Computed values

hybrid DFT (HSE06) run on Ni3Sb2As2 in P21/c, (010) surface, 12.7 Å film finished: calculated band gap = 0.00 eV
hybrid DFT (HSE06) run on Br6 K2 V1 (110) surface in C2/m, monoclinic, 11.7 Å thick film finished: calculated band gap = 1.92 eV
HISS+SOC run on As4 Be1 Sn2 Zn1 (100) surface in I-4, tetragonal, 5.7 Å thick film finished: calculated band gap = 1.10 eV
DFT (PBEsol) run on As1 C2 Hf4 Se1 (11-20) surface in P-6m2, hexagonal, 8.5 Å thick film finished: calculated band gap = 0.00 eV
hybrid DFT (HSE06) run on LaFeSi2 in Cmcm, (100) surface, 8.2 Å film finished: calculated band gap = 0.00 eV
hybrid DFT (HSE06) run on BaMg2Ga6 in Immm, (100) surface, 6.5 Å film finished: calculated band gap = 0.00 eV
DFT (PBEsol) run on Au1 Cl6 Cu1 Rb2 (100) surface in I4/mmm, tetragonal, 14.0 Å thick film finished: calculated band gap = 0.69 eV
hybrid DFT (HSE06) run on ZnPbF6 in R-3, (10-10) surface, 7.6 Å film finished: calculated band gap = 2.65 eV
hybrid DFT (HSE06) run on Ag2 Au1 Pt1 (010) surface in C2/m, monoclinic, 7.1 Å thick film finished: calculated band gap = 0.00 eV
HSE12 run on Nb6WRh in I4/mmm, (100) surface, 9.1 Å film finished: calculated band gap = 0.00 eV
TASK run on Ba2AuP, (110) film, about 8 Å thick (on the ordered crystal's own axes), with Bi for the outermost P finished: calculated band gap = 0.57 eV
rev-vdW-DF2 run on HfPdAgAl in F-43m, (110) surface, 6.8 Å film finished: calculated band gap = 0.00 eV
DFT (r2SCAN) run on Ba3Ga2GeSi in C2/c finished: calculated band gap = 0.00 eV
DFT (r2SCAN) run on In1 Zn1 Zr2 (110) surface in Pmmm, orthorhombic, 9.9 Å thick film finished: calculated band gap = 0.00 eV
hybrid DFT (HSE06) run on C1 Cr1 N1 Ti1 (110) surface in P4mm, tetragonal, 10.4 Å thick film finished: calculated band gap = 0.00 eV
hybrid DFT (HSE06) run on Ir1 Si1 Te1 in P2_1/c, monoclinic finished: calculated band gap = 1.63 eV
DFT (r2SCAN) run on Ag1 As2 in P2_1/c, monoclinic finished: calculated band gap = 0.60 eV
hybrid DFT (HSE06) run on N2 Ti1 W1 (11-20) surface in P3m1, trigonal, 7.6 Å thick film finished: calculated band gap = 0.00 eV
hybrid DFT (HSE06) run on Mo1 N3 Ta2 (010) surface in Pmc2_1, orthorhombic, 8.9 Å thick film finished: calculated band gap = 0.00 eV
DFT (r2SCAN) run on Cl2 I4 Rb2 Zr1 (001) surface in C2/m, monoclinic, 12.8 Å thick film finished: calculated band gap = 2.37 eV
hybrid DFT (HSE06) run on Hg3 S2 Te3 Zn2 in Cm, monoclinic finished: calculated band gap = 0.00 eV
HISS run on Ni2 V1 Zn1 (110) surface in P4/mmm, tetragonal, 7.2 Å thick film finished: calculated band gap = 0.00 eV
DFT (r2SCAN) run on O2 Sc2 Sn1 (100) surface in I4/mmm, tetragonal, 5.3 Å thick film finished: calculated band gap = 0.00 eV
HISS run on Sn2 Te5 in C2/m, monoclinic finished: calculated band gap = 1.09 eV
DFT (LDA) run on pyrite-type RuS2 (110) surface in Pa-3, cubic, 7.9 Å thick film (remark: doubtful: the gap is so narrow that the bands may be crossed or inverted) finished: calculated band gap = 0.14 eV [observed: bulk RuS2 (Pa-3): band gap 1.3 eV (indirect)]
GAM run on Ni1 Pd1 Y4 (001) surface in C2/c, monoclinic, 7.7 Å thick film finished: calculated band gap = 0.00 eV
DFT (r2SCAN) run on Ga1 Pd1 Pr1 in Pnma, orthorhombic finished: calculated band gap = 0.00 eV
hybrid DFT (HSE06) run on La2Ni3Au4 in Fmmm finished: calculated band gap = 0.00 eV
DFT (r2SCAN) run on LaCuS2 in P3m1 finished: calculated band gap = 1.83 eV
hybrid DFT (HSE06) run on La6In2Sb in P-62m, (10-10) surface, 7.5 Å film finished: calculated band gap = 0.00 eV
vdW-DF3-opt2 run on Bi1 Cu1 P2 Se6 in R-3, rhombohedral, 2D form, thickness of 2 layers finished: calculated band gap = 1.30 eV [observed: bulk Bi1 Cu1 P2 Se6 (P-31c): band gap 1.2 eV (powder, 295 K, diffuse reflectance)]
BEEF-vdW run on As1 Cu1 Ge1 Se1 (11-20) surface in R3m, rhombohedral, 3.9 Å thick film finished: calculated band gap = 0.98 eV